Task: estimate the v2-sregTM result for Cd4Cu2S5O (#12) (pressure: 2.5 GPa).
Answer: computed energy band gap 0.00 eV

Q: What does r2SCAN give for HfRhGa (#189)?
A: The cell volume per atom is 16.5 A^3/atom.

Task: estimate the mBEEF result for Al4NP2As (Pmm2).
Answer: cell volume per atom 17.8 A^3/atom

Task: estimate the r2SCAN result for La2NOCl (#156).
Answer: conduction-band effective mass 0.71 m0

Task: estimate the PET-OMAD-S+D3(BJ) (machine-learned potential) result for TiS2Br2 (C2/m) (remark: without LO-TO splitting).
Answer: ω_max(Γ) 563 cm-1

Task: estimate the HSE06 result for BaCuTe2 (P4/nmm) (+1% biaxial strain in the (001) plane, other dimensions held).
Answer: computed energy band gap 0.00 eV

Q: What does HSE06 give for LaPd3B (#221)?
A: The E_f is -0.68 eV atom⁻¹.

Q: What does r2SCAN give for KScIn2Br6 (#146) (pressure: 3 GPa)?
A: The cell volume per atom is 30.3 A^3/atom.

Task: estimate the r2SCAN result for TiNi4 (#166) (remark: doubtful).
Answer: magnetic moment per atom 0.37 μB/atom

Task: estimate the HSE06+D3(BJ) result for C7H11NO4 (#4) (pressure: 4 GPa).
Answer: computed lowest direct bandgap 6.161 eV and hole effective mass (harmonic mean over directions) 2.444 m0

Task: estimate the PET-MAD-S 1.6 (machine-learned potential) result for Ag3SnF7 (#160).
Answer: frequency of the lowest Γ-point optical mode (negative values denote imaginary frequencies) 57.91 cm-1

Task: estimate the r2SCAN+rVV10 result for Co2MnAl4 (I4mm) (remark: not the ground state; doubtful).
Answer: electronic DOS in a window of about ±0.2 eV centered on the Fermi energy 0.610 states/eV per atom

Task: estimate the r2SCAN result for TcCuF6 (R-3) (+1.5% biaxial strain in the (0001) plane).
Answer: E_strained − E_unstrained 0.347 meV/atom and mean in-plane stress σ∥ (positive = tensile) 0.690 GPa

Task: estimate the HISS result for Ti4PtNiAl6 (Imm2).
Answer: electronic DOS in a window of about ±0.4 eV centered on the Fermi energy 0.395 states/eV per atom

Task: estimate the r2SCAN result for MgAl2Se2S2 (#81).
Answer: hole effective mass (harmonic mean over directions) 1.323 m0

Task: estimate the evGW@r2SCAN result for Mg3ZnSe3Te (#6).
Answer: computed lowest direct bandgap 3.817 eV

Q: What does HSE06+BSE give for Al6Se5S (#156) (pressure: 0.5 GPa)?
A: The real part of the complex refractive index at 589 nm with excitonic effects is 2.871.

Q: What does SevenNet-l3i5 (machine-learned potential) give for VCrPt6 (#123)?
A: The cell volume per atom is 15.1 A^3/atom.

Q: What does HSE06 give for CaTlInPbCl6 (#146)?
A: The computed lowest direct bandgap is 4.466 eV.

Q: What does r2SCAN give for Ca2SnPbAsP (#99) ((001)-plane biaxial strain: +3%)?
A: The lattice constant a is 4.382 Å, the c-axis length is 8.947 Å, the mass per unit volume is 4.949 g cm⁻³, the mean nearest-neighbour (NN) spacing is 2.666 Å, the min. As–1NN distance is 2.637 Å and the longest center-to-vertex distance in the As coordination polyhedron is 3.100 Å.

Task: estimate the PBEsol result for NbAuIn (#194).
Answer: electronic DOS in a window of about ±0.2 eV centered on the Fermi energy 0.979 states/eV per atom, Voigt–Reuss–Hill shear modulus 49.74 GPa, Hill Young's modulus EH 134.9 GPa, C11 230.9 GPa, C12 151.0 GPa and C13 109.7 GPa

Task: estimate the r2SCAN result for Hf4C3O (#65).
Answer: Debye temperature (elastic) 534.2 K

Q: What does r2SCAN give for Ag2ZnAl2S5 (Cm)?
A: The ⟨dNN⟩ (Al site, 4-fold coordination) is 2.269 Å.

Q: What does PBEsol give for MgCd2Zn2O5 (#9)?
A: The conduction-band effective mass is 0.11 m0.

Q: What does HSE06+D3(BJ) give for Hf4S2Se5Te (#156)?
A: The computed energy band gap is 0.00 eV.

Q: What does PBEsol give for FeCo3 (#221) (same cell size and shape as TiCo3) (remark: doubtful)?
A: The magnetic moment per atom is 1.89 μB/atom.

Q: What does HSE06+D3 give for carbon disulfide (CS2) (#136)?
A: The lattice constant a is 5.442 Å, the c-axis length is 6.280 Å, the mass per unit volume is 1.359 g cm⁻³, the mean nearest-neighbour (NN) spacing is 1.541 Å, the min. C–1NN distance is 1.541 Å and the longest center-to-vertex distance in the C coordination polyhedron is 1.541 Å.
Experimentally, CS2 (Cmce) has a density of 1.554 g/cm³.

Q: What does GAM give for C6H6INO (P21) (at 1 GPa)?
A: The computed energy band gap is 3.05 eV.

Q: What does OFR2 give for aluminum (Al) (#225)?
A: The cell volume per atom is 15.9 A^3/atom.
In the lab, Al (Fm-3m) shows a volume of 16.41 Å³/atom (diffraction).

Q: What does N12 give for silicon carbide (SiC) (#115) ((001)-plane biaxial strain: -0.5%)?
A: The cell volume per atom is 9.9 A^3/atom.
Experimentally, unstrained SiC (27-layer polytype, R3m) has a volume of 10.34 Å³/atom (diffraction).

Q: What does evGW0@r2SCAN give for Ag4Ge2S4TeSe (#8) ((001)-plane biaxial strain: +2%)?
A: The computed energy band gap is 1.38 eV.

Task: estimate the r2SCAN result for Ta2VPd9 (P4/mmm).
Answer: magnetic moment per atom 0.26 μB/atom